Computed values

We ran HSE06 hybrid DFT on O₃PtZn in R3̄ and found that its mean atomic volume is 10.8 Å3/atom.
We ran HSEsol on K₂S₃Ti in Cmcm and found that its mean atomic volume is 25.8 Å3/atom.
We ran r2SCAN+rVV10 on La₂PdSe₄ in I4/mmm and found that its mean atomic volume is 26.7 Å3/atom.
When Cd₂PtY in Pnma is calculated with r2SCAN meta-GGA, the mean atomic volume is 21.9 Å3/atom.
As measured, Ga2Sc (Imma) has a volume of 18.06 Å³/atom (diffraction). When Ga₂Sc in Imma is calculated with GGA-PBE, the mean atomic volume is 18.2 Å3/atom.
We ran r2SCAN meta-GGA on AsHf₂LuO₈ in I4̄2m and found that its mean atomic volume is 11.3 Å3/atom.
Experiment gives K2Mo2O5(C2O4)2·2H2O (P21/c) a volume of 12.91 Å³/atom (150 K, diffraction). When K₂Mo₂O₅(C₂O₄)₂·2H₂O in P2₁/c is calculated with r2SCAN+U+rVV10, the mean atomic volume is 12.5 Å3/atom.
When In₂Li₂MgPd₃ in Pm is calculated with r2SCAN+rVV10, the mean atomic volume is 16.1 Å3/atom.
We ran GGA-PBE on LuNO₅Ta₂ in C2 and found that its mean atomic volume is 12.9 Å3/atom.
When Ba₂O₆UV in Fm3̄m is calculated with r2SCAN meta-GGA, the mean atomic volume is 14.6 Å3/atom.
We ran r2SCAN meta-GGA on AgIn in Pnma and found that its mean atomic volume is 21.1 Å3/atom.
We ran GGA-PBE on LaBe2 in P6/mmm and found that its mean atomic volume is 19.2 Å3/atom.
We ran r2SCAN+D4 on aluminium oxyfluoride in Pmn2₁ and found that its mean atomic volume is 9.3 Å3/atom.
We ran r2SCAN+U on CoO₆U₂ in P321 and found that its mean atomic volume is 13.4 Å3/atom.
Experiment gives CsMnBr3 (P63/mmc) a volume of 32.76 Å³/atom (diffraction). We ran r2SCAN+U on CsMnBr3 in P63/mmc and found that its mean atomic volume is 33.7 Å3/atom.
When TaTeW in P4/nmm is calculated with GGA-PBE, the mean atomic volume is 21.5 Å3/atom.
We ran r2SCAN+D4 on Cl₃H₅NP in P1̄ and found that its mean atomic volume is 15.3 Å3/atom.
We ran r2SCAN meta-GGA on Cs₂Se₄Te in Cmcm and found that its mean atomic volume is 36.6 Å3/atom.
We ran r2SCAN+U on Cl₆ReV in P3̄1m and found that its mean atomic volume is 27.5 Å3/atom.
When Au₂Mn₆Sn in I4/mmm is calculated with r2SCAN meta-GGA, the mean atomic volume is 16.3 Å3/atom.
We ran r2SCAN+U on MoO₆SnSr₂ in P2₁/c and found that its mean atomic volume is 13.1 Å3/atom.
When Cl₂Cu₅Fe₃S₆ in P6₃mc is calculated with r2SCAN meta-GGA, the mean atomic volume is 18.4 Å3/atom.
We ran GGA-PBE on Bi₃ClF₂O₃ in P4/nmm and found that its mean atomic volume is 17.2 Å3/atom.
When AsPPd in P2₁3 is calculated with r2SCAN meta-GGA, the mean atomic volume is 17.0 Å3/atom.